With DFT (PBEsol), we obtain for tetragonal Ti3TaCN3 (P4/mmm, #123) (remark: without LO-TO splitting) a highest zone-center phonon of 687 cm⁻¹.

With DFT (PBEsol), we obtain for monoclinic Sc4HfTiIr6 (C2/m, #12) (+1% biaxial strain parallel to (100)) (remark: without LO-TO splitting) a highest zone-center phonon of 292 cm⁻¹.

With DFT (PBEsol), we obtain for tetragonal ordered InP0.75Sb0.25 (I-42m, #121) a shear modulus (Hill average) of 28.57 GPa, a Young's modulus (Hill average) of 73.91 GPa, an elastic constant C11 of 84.91 GPa, an elastic constant C12 of 46.92 GPa and an elastic constant C13 of 47.14 GPa.

With AM05, we obtain for hexagonal TaNb2C3 (P-6m2, #187) a density of states within about 0.4 eV of the Fermi level of 0.744 states/eV per atom.

Calculations on rhombohedral CrSbF6 (R-3, #148) ([1-100]–[0001] shear strain: +4.5%) with DFT (PBEsol) yield a lowest optical phonon at the zone centre (negative if imaginary) of 81.88 cm⁻¹.

Calculations on SrPtAs2O8 (C2/m) (on the lattice of BaPtAs2O8) with r2SCAN meta-GGA yield a lowest optical phonon at the zone centre (negative if imaginary) of 15.89 cm⁻¹, a mean electronic relative permittivity of 3.765 and a long-wavelength refractive index (mean over directions) of 1.940.

With BLYP, we obtain for orthorhombic HfCuIn (Immm, #71) (remark: doubtful: it includes the strain energy of another functional's geometry) a formation energy of 0.01 eV per atom.

Calculations on cubic BaFeO3 (Pm-3m) (+2.4% biaxial strain in the (111) plane) with DFT (PBEsol) yield a magnetic moment of 0.70 μB per atom. In the lab, unstrained BaFeO3 (cubic perovskite, Pm-3m) shows a saturation moment per atom of 0.7 μB (powder, in a saturating field, magnetisation).

Calculations on cubic YbNi4Cd (F-43m, #216) (-2% biaxial strain parallel to (111)) with SevenNet-0 (machine-learned potential) yield an energy relative to the unstrained cell of 7.903 meV/atom and a mean in-plane stress, positive in tension of -4.761 GPa.

Calculations on SnSi4 (R-3m) (on the lattice of GeSi4) with SCAN yield a density of states within about 0.2 eV of the Fermi level of 0.053 states/eV per atom.

With r²SCAN+rVV10, we obtain for tetragonal ordered Ni2Ge0.5Si0.5 (P4mm, #99) a density of states within about 0.2 eV of the Fermi level of 0.233 states/eV per atom.

With HSE06 hybrid DFT, we obtain for monoclinic Ge2PtSe3S3 (Cm, #8) a calculated band gap of 0.98 eV.